Computed values

Formula	Symmetry	measured	Theory	Result
monoclinic Tl3La2HoTe6	C2/m, No. 12	-	r2SCAN+rVV10	electron effective mass 0.84 m_e
orthorhombic YNi4Si	Cmmm, No. 65	-	r²SCAN	formation energy -0.59 eV/atom
monoclinic Cs2VBr4F2	C2/m, No. 12	-	r2SCAN+U+rVV10	magnetic moment 0.00 μB/atom
monoclinic C4H4F3LiO6S	P2_1/c, No. 14	-	r2SCAN+rVV10	mean Bader basin volume (Li) 3.1 Å³; mean Bader basin volume (H) 6.0 Å³; mean Bader basin volume (C) 5.6 Å³; mean Bader basin volume (O) 16.5 Å³; mean Bader basin volume (S) 4.8 Å³; mean Bader basin volume (F) 14.7 Å³
Mg6PtBi2	P-62m	-	r²SCAN	interband ε2 (0.5 eV) 12; interband ε2 (0.75 eV) 13; interband ε2 (1 eV) 17; interband ε2 (1.25 eV) 20; interband ε2 (1.5 eV) 17; interband ε2 (2 eV) 24
hexagonal Ir9In5B4	P-62m, No. 189	-	r²SCAN	volume 15.6 Å³/atom
Ba2Ca(PO4)2	C2/m	-	r2SCAN+SOC	r2SCAN gap with the coupling 4.47 eV
monoclinic In2O3	C2/m, No. 12	In2O3 (Ia-3): bulk modulus 194 GPa (powder, XRD equation of state)	r²SCAN	gap slope with pressure 33.3 meV/GPa; theoretical gap slope with log volume -4.94 eV; theoretical least direct gap slope with log volume -5.40 eV; hydrostatic bulk modulus 148 GPa
orthorhombic Lu3BC3	Cmcm, No. 63	-	r²SCAN	interband ε2 (3 eV) 6.8; interband ε2 (5 eV) 6.7
orthorhombic ordered Ba0.5Ca0.5Ag5	Pmmm, No. 47	-	r²SCAN	mean Bader charge (Ba) 1.30 e; mean Bader charge (Ca) 1.47 e; mean Bader charge (Ag) -0.28 e
triclinic C12H20OS4	P-1, No. 2	-	r2SCAN+rVV10	volume 9.5 Å³/atom
Ti2MnNiIr2Ga2	P-4m2	-	r²SCAN	reflectance (450 nm) 52 %; reflectance (550 nm) 51 %; reflectance (633 nm) 52 %; reflectance (650 nm) 53 %